With r²SCAN, we obtain for α′-Ga2S3 (Cc, monoclinic) a volume of 22.0 Å^3/atom. In experiments on it, the volume is 21.34 Å³/atom (294 K, diffraction). With r²SCAN, we obtain for Th3N4 (R-3m) a lattice thermal conductivity along the a axis at room temperature from the Boltzmann transport equation with r2SCAN of 5.92 W/mK, a BTE-calculated b-direction phonon thermal conductivity κph at room temperature in r2SCAN of 5.92 W/mK, a lattice contribution to the c-axis thermal conductivity at room temperature from Boltzmann transport theory at the r2SCAN level of 4.55 W/mK, a phonon mean free path at 50% cumulative lattice thermal conductivity at room temperature (BTE, r2SCAN) of 27.5 nm, an isotropic average of the lattice thermal conductivity tensor at room temperature without isotopic disorder (phonon Boltzmann equation, r2SCAN meta-GGA) of 5.47 W/mK and a 4ph scattering rate Γ_4ph normalised by the total rate for heat-carrying modes at room temperature (BTE with r2SCAN force constants) of 9.8 %.